Simulation summary

HSE06 gives tetragonal Ba3 Hg1 N2 O1 (P4/mmm, #123) a calculated band gap of 1.0 eV.
HSE06 gives tetragonal Al5 Ru3 (I4mm, #107) a calculated band gap of 0.0 eV.
HSE06 gives trigonal Al3 As4 In3 Sb2 (P3m1, #156) (biaxial ε_∥ = -1%, (11-20) plane) a calculated band gap of 0.9 eV.
HSE06 predicts that hexagonal Ag5 Sr1 (P6/mmm, #191) (biaxial ε_∥ = +1.5%, (11-20) plane) has a calculated band gap of 0.0 eV.
WC predicts that trigonal Mg1 Se4 Te2 Zn5 (P31m, #157) has a calculated band gap of 1.2 eV.
MS-B86bl gives tetragonal Rh1 Ti2 (I4/mmm, #139) a calculated band gap of 0.0 eV. Measurements on Rh1 Ti2 (phase not stated) find a band gap of 0 eV (a metal, no gap).
r2SCAN gives monoclinic Ge1 S2 Sr1 (Pm, #6) a calculated band gap of 1.0 eV.
GW (G0W0@r2SCAN) gives triclinic As1 F4 (P1, #1) (under an applied pressure of 6 GPa) a calculated band gap of 8.0 eV.
M06-2X gives 2H delafossite AgAlO2 (biaxial ε_∥ = +1.5%, (11-20) plane) a calculated band gap of 6.3 eV. Experiment gives unstrained AgAlO2 (Pna21) a band gap of 2.95 eV (powder).
r2SCAN gives triclinic Br1 Ca1 I2 K1 (P1, #1) (biaxial ε_∥ = +2%, (001) plane) a calculated band gap of 4.7 eV.
HISS predicts that rhombohedral Ga1 Sb3 Se4 Te2 (R3m, #160) (biaxial ε_∥ = +0.8%, (0001) plane) has a calculated band gap of 0.3 eV.
LDA predicts that beta-CoAl (biaxial ε_∥ = +3%, (111) plane) has a calculated band gap of 0.0 eV. Measurements on unstrained CoAl (Pm-3m) find a band gap of 0 eV (metallic, no gap).
WC gives orthorhombic ordered Cd0.4Zn0.6O (Imm2, #44) a calculated band gap of 0.0 eV. Measurements on Cd0.4Zn0.6O (alloy, wurtzite, P63mc) find an optical gap of 2.95 eV (direct, electrodeposited polycrystalline film, optical transmission).
evGW0@PBEsol predicts that Ca2PbBr6 (C2/m) (+2.4% biaxial strain in the (001) plane) has a calculated band gap of 5.0 eV.
r2SCAN gives rhombohedral Co3 Pt2 (R-3m, #166) (lattice fixed to that of Pt2Cu3) a calculated band gap of 0.0 eV.
HSE06 predicts that tetragonal Al5 Pt1 Ti1 (P4/mmm, #123) has a calculated band gap of 0.0 eV.